DFT-r2SCAN run on KLi₂BO₃ (Pnma) finished: mean atomic volume = 11.6 Å3/atom; vs expt.: volume = 11.82 Å³/atom (diffraction)